Simulation summary

Crystal & Space group & System & measured & Method & Result \\
\hline
tetragonal PbClI & P4/nmm, tetragonal & - & - & HISS+SOC & computed smallest direct gap 2.992 eV \\
Rb$_2$NbO$_3$F & - & slab cut parallel to the (100) plane, about 10 Å thick, with K for the outermost Rb & - & HSEsol & computed smallest direct gap 2.724 eV \\
CaBiO2I & Cmcm & (110) surface, 5.2 Å film & - & HSE12 & computed smallest direct gap 4.617 eV \\
CaIrO3-type MgGeO$_3$(1 1 0) surface & - & 10.8 Å film & bulk MgGeO3 (Pbca): optical gap 5.68 eV (polycrystal, 295 K, diffuse reflectance) & hybrid DFT (HSE06) & computed smallest direct gap 3.862 eV \\
orthorhombic Ba$_2$HgAsBi(1 0 0) surface & Cmc2$_1$, orthorhombic & 9.6 Å film & - & hybrid DFT (HSE06) & computed smallest direct gap 0.639 eV \\
Cd$_2$ZnSe$_3$ & - & slab cut parallel to the (110) plane, about 8 Å thick ({21-30} on the underlying hexagonal axes) & - & HSE12 & computed smallest direct gap 2.970 eV \\
MgPdF6 & R-3 & - & - & DFT (LDA) & computed smallest direct gap 1.742 eV \\
Rb2MgFeH6 & P-3m1 & (11-20) surface, 9.0 Å film & - & hybrid DFT (HSE06) & computed smallest direct gap 2.042 eV \\
orthorhombic KHS & Pmc2$_1$, orthorhombic & - & - & TASK & computed smallest direct gap 5.630 eV \\
rhombohedral CuP$_2$BiSe$_6$ & R-3, rhombohedral & 2D form, 1 layer & bulk CuP2BiSe6 (P-31c): band gap 1.2 eV (powder, 295 K, diffuse reflectance) & HSEsol & computed smallest direct gap 2.517 eV \\
hexagonal ordered Ba$_{0.5}$Ca$_{0.5}$As(11-20) surface & P-6m2, hexagonal & 11.8 Å film & - & HISS+SOC & computed smallest direct gap 0.683 eV \\
InSb3S2Te4 & P1 & - & - & HSE06+D3(BJ) & computed smallest direct gap 1.017 eV; hole mass (harmonic mean over directions) 0.276 m_e \\
ZnO & R3m & (11-20) surface, 8.1 Å film & bulk ZnO (wurtzite, P63mc): band gap 3.37 eV & DFT (LDA) & computed smallest direct gap 1.513 eV \\
tetragonal AgZnPS$_4$(1 0 0) surface & I-4, tetragonal & 8.5 Å film & bulk AgZnPS4 (Pna21): optical gap 2.76 eV (at an unstated temperature) & DFT (PBEsol) & computed smallest direct gap 2.328 eV \\
LiO & Pnma & (001) surface, 12.3 Å film & bulk LiO (P63/mmc): optical gap 3.0 eV (powder, 295 K, UV/Vis diffuse reflectance) & DFT (LDA) & computed smallest direct gap 2.426 eV \\
Y3PSb2 & I4/mmm & (100) surface, 4.2 Å film & - & hybrid DFT (HSE06) & computed smallest direct gap 1.557 eV \\